DFT results

With r2SCAN+D3(BJ), we obtain for Cl3F (Cmc2_1, No. 36) a mean atomic volume of 24.1 Å3/atom.
With PET-OMAD-S (machine-learned potential), we obtain for CuAl2SbSe2 (I-4m2) a C44 of 33.28 GPa, a polycrystalline Poisson's ratio ν (Hill average) of 0.329, a longitudinal sound speed in the polycrystalline material of 4.524 km s⁻¹, a polycrystalline transverse sound velocity of 2.286 km s⁻¹ and a Debye characteristic temperature from elastic data of 265.6 K.
Calculations on Sr2CuAgP2 (P-6m2) with DFT-r2SCAN yield a formation energy from the elements of -0.90 eV per atom.
With DFT-PBEsol, we obtain for Co3NiSi4 (R3) a mean atomic volume of 10.7 Å3/atom.
With HISS, we obtain for cubic BAs (uniaxially strained by +1.5% along [001]) a mean atomic volume of 13.5 Å3/atom. As measured, unstrained BAs (F-43m) has a volume of 13.63 Å³/atom (diffraction).
Calculations on Cs2ZnTiTe4 (I-42m, No. 121) with DFT-HSE06 yield a mean atomic volume of 38.1 Å3/atom.
Calculations on TaBS (R-3m, No. 166) with r2SCAN+D3(BJ) yield a DOS near EF (about ±0.2 eV) of 0.153 states/eV per atom.
With MACE-MPA-0 (machine-learned potential), we obtain for Pb3Mg3Se5Te (P3m1, No. 156) a formation energy from the elements of -0.76 eV per atom.
With DFT-PBEsol, we obtain for Zr2WIn (P4/mmm, No. 123) a formation energy from the elements of -0.17 eV per atom.
Calculations on Ti2Ge (I4/mmm, No. 139) with DFT-PBEsol yield a room-temperature resistivity of 36.4 micro-ohm cm.
Calculations on Ti3Zn2Ga (P4/mmm) (-1.5% biaxial strain in the (001) plane) with DFT-HSE06 yield a mean atomic volume of 15.2 Å3/atom.
Calculations on ordered YSe0.5S0.5 (R3m, No. 160) with GAM yield a mean atomic volume of 23.4 Å3/atom.